| Compound | Symmetry | System | experiment | Theory | Remark | Result |
|---|---|---|---|---|---|---|
| Cs3KAg2Sb2 | Pm | +1.5% biaxial strain in the (001) plane | - | HSE06@PBE | - | computed minimum direct band gap 1.610 eV |
| CrAgS$_2$ | R3m, no. 160 | (0001) biaxial strain, ε = +2% | - | LDA (VWN) | - | magnetization M 0.75 Bohr magnetons per atom |
| Sc$_2$GeSiO$_7$ | Cm, no. 8 | +2.4% (010) biaxial strain, out-of-plane dimension fixed | - | hybrid DFT (HSE06) | - | computed electronic band gap 6.08 eV |
| YAlN2 | P-6m2 | - | - | HSE06@PBE | - | computed minimum direct band gap 1.517 eV |
| ordered Cd$_{0.25}$Zn$_{0.75}$S | P3m1, no. 156 | - | Cd0.25Zn0.75S (alloy, P63mc): band gap 3.2 eV (film, optical absorption) | hybrid DFT (HSE06) | - | computed minimum direct band gap 2.841 eV |
| Ge3Si5C4 | Pm | - | - | DFT (r2SCAN) | - | lattice parameter a 4.872 angstrom; b-axis lattice constant 3.001 angstrom; lattice constant c 11.18 angstrom; theoretical density 4.132 g cm⁻³; mean nearest-neighbour distance 1.933 angstrom; angle β between the conventional lattice vectors a and c 92.29 ° |
| B20 RuGe | P213 | -1% uniaxial strain along [110] | - | DFT (PBEsol) | - | mean atomic volume 14.0 Å^3/atom |
| AlCuI$_4$ | - | atomically thin sheet, under an in-plane biaxial strain of +1% | - | MACE-MPA-0 (machine-learned potential) | - | energy difference ΔE with respect to the unstrained lattice 1.143 meV/atom; average in-plane stress σ$_{2D}$ (+ tensile, − compressive) 0.374 N/m |
| Sn$_2$CuAu | P3m1, no. 156 | - | - | DFT (r2SCAN) | - | lattice parameter a 4.256 angstrom; lattice constant c 15.87 angstrom; theoretical density 9.964 g cm⁻³; mean nearest-neighbour distance 2.663 angstrom; minimum first-shell distance around Sn 2.735 angstrom; maximum first-shell bond length around tin 2.849 angstrom |
| Nb$_2$TaNa$_3$O$_9$ | Cm, no. 8 | - | - | DFT (PBEsol) | - | formation energy per atom -2.63 eV atom⁻¹ |
| Ge$_2$Au$_2$Te$_5$ | P-3m1, no. 164 | - | - | SCAN | doubtful: it includes the strain energy of another functional's geometry | formation energy per atom -0.09 eV atom⁻¹ |
| Cd$_2$PbSSe$_2$ | Imm2, no. 44 | - | - | DFT (PBE) | - | mean atomic volume 31.9 Å^3/atom |